Formula	Symmetry	Case	Functional	Remark	Result	experiment
B4 W1	Immm, #71	-	LDA	-	near-Fermi-level density of states (DOS, window half-width ≈ 0.2 eV) 0.084 states/eV per atom	-
Al1 Fe1 Ga1 Ta6	P-6, #174	under uniaxial strain of +0.5% in the [0001] direction	GGA-PBEsol	-	volume 16.4 Å3/atom	-
Pd6 Ta1 Zn1	P4/mmm, #123	pressurized to 9 GPa	r2SCAN+SOC	-	volume 14.3 Å3/atom	-
Al4 As3 In2 P3	P3m1, #156	-	HSE	-	volume 23.3 Å3/atom	-
C1 Hf6 N2	P-31m, #162	-	r2SCAN-L	-	near-Fermi-level density of states (DOS, window half-width ≈ 0.2 eV) 0.806 states/eV per atom	-
Al6 Co2 Ir1 Rh2 Ru1	Pmm2, #25	Pmm2 site ordering, fraction of unlike pairs = 50%	r²SCAN	-	computed bandgap energy 0.00 eV	-
Au1 Nb2	C2/m, #12	-	r²SCAN	-	density ρ 11.88 g/cc; average nearest-neighbour interatomic distance 2.793 Å; unit cell dimension a 10.46 Å; lattice parameter b 3.443 Å; cell length c 6.186 Å; lattice parameter β (conventional cell) 106.1 deg	-
C6 Ge3 Hf1 Ta2	P3m1, #156	-	GGA-PBEsol	-	c33 338.9 GPa; c44 35.67 GPa; VRH Poisson's ratio 0.329; polycrystalline longitudinal sound velocity 5.597 km/s; polycrystalline shear wave velocity 2.825 km/s; Debye temperature ΘD from the average sound velocity 398.2 K	-
ordered Na0.5Li0.5VS2	P-3m1, #164	-	r²SCAN	-	Debye temperature ΘD from the average sound velocity 544.6 K	-
orthorhombic CaZrO3	Pnma, #62	under uniaxial strain of +0.8% in the [010] direction	GGA-PBEsol	-	median photon energy of the optical transitions 7.881 eV; elastic strain energy 0.543 meV per atom; uniaxial stress σ (positive in tension) 1.935 GPa	-
Bi2 Cl1 S4 Y1	C2/m, #12	at the lattice parameters of Bi2InS4Cl	HSE	-	computed lowest direct bandgap 2.952 eV	-
ordered Rb0.5Na0.5CuH2	F-43m, #216	-	PET-OMat-S (machine-learned potential)	-	volume 13.8 Å3/atom	-
Ni7 W1	Fm-3m, #225	+2.4% [111] uniaxial strain, lateral dimensions fixed	GGA-PBEsol	-	near-Fermi-level density of states (DOS, window half-width ≈ 0.2 eV) 1.136 states/eV per atom; spin polarization near the Fermi level -21.08 %; elastic strain energy 8.214 meV per atom; uniaxial stress σ (positive in tension) 9.646 GPa	-
Mo1 Nb1 W5	Fmm2, #42	+0.75% (001) biaxial strain	r²SCAN	-	volume 16.3 Å3/atom	-
Co3Pt2PdNi2	Pmmm	-	EAM (force field)	-	volume 12.3 Å3/atom	-
Hg4 Mg3 Se2 Te5	R3m, #160	-	HSE	-	computed lowest direct bandgap 0.542 eV	-
In2 O4 Zn1	Cmcm, #63	-	SevenNet-0 (machine-learned potential)	-	volume 12.3 Å3/atom	-
Al7 Cu6 Pt1	P2/m, #10	-	vdW-DF	-	computed bandgap energy 0.00 eV	-
Al2 Co1 Cu2 Nb1	Pmma, #51	+2% [010] uniaxial strain, lateral dimensions fixed	TM	-	near-Fermi-level density of states (DOS, window half-width ≈ 0.4 eV) 0.591 states/eV per atom	-
Ba2 Cu1 O3	Immm, #71	under uniaxial strain of +1.2% in the [010] direction	PBEsol+DMFT	-	maximum dynamically screened moment of a d shell in the paramagnetic state 0.052 Bohr magnetons; max. d-shell μ_inst 0.677 Bohr magnetons; QP mass enhancement 1.174	-
Ca2 Fe3 O8 Sc1	Cm, #8	at the lattice parameters of Ca2ScIn3O8	PBEsol+DMFT	-	maximum dynamically screened moment of a d shell in the paramagnetic state 4.766 Bohr magnetons; max. d-shell μ_inst 4.788 Bohr magnetons	-
ordered PbSe0.5Te0.5	R-3m, #166	-	HSE	-	volume 31.8 Å3/atom	-
C10H10Ru	Pnma, #62	[100]–[001] shear strain: +1.5%	LDA	-	computed lowest direct bandgap 3.359 eV	-
Al5 As2 Bi2 N1	R3m, #160	-	rVV10	-	E_f -0.09 eV per atom	-
Al1 Nb1 Ni2	P4/mmm, #123	-	r²SCAN	-	c33 278.3 GPa; c44 130.3 GPa; VRH Poisson's ratio 0.302; polycrystalline longitudinal sound velocity 6.352 km/s; polycrystalline shear wave velocity 3.383 km/s; Debye temperature ΘD from the average sound velocity 480.5 K	Al1 Nb1 Ni2 (Fm-3m): Debye temperature = 280 K (calorimetric, low-temperature specific heat)
H3 K1 Pt1	P63/mmc, #194	-	PET-OMat-S (machine-learned potential)	-	minimum optical phonon frequency ω_min at the Γ point (imaginary modes negative) 39.87 cm^-1	-
Fe1 Mo4	I4/m, #87	-	r2SCAN-L	doubtful: it includes the strain energy of another functional's geometry	E_f 0.10 eV per atom	-
C1 Ga1 Mn1 Nb1	P-6m2, #187	-	GGA-PBEsol	-	minimum optical phonon frequency ω_min at the Γ point (imaginary modes negative) 85.56 cm^-1	-
ordered NiGe0.25Si0.75	P4mm, #99	-	r²SCAN	-	E_f -0.32 eV per atom	-
C2 Cr1 Fe1 Na6 O14 Si2	Pm, #6	[010]–[100] shear strain: +2.25%	HSE	not the ground state	largest local spin magnetic moment μ_spin 4.129 Bohr magnetons; elastic strain energy 0.650 meV per atom; stress in shear 0.803 GPa	-
Pb2 S1 Sn1 Sr1 Te3	Pm, #6	under uniaxial strain of -1% in the [100] direction	GGA-PBEsol	doubtful	electron effective mass m* 0.20 m₀	-
Co1 Pd5	P-6m2, #187	+1.6% biaxial (0001) strain at constant perpendicular cell length	vdW-DF	-	computed bandgap energy 0.00 eV	-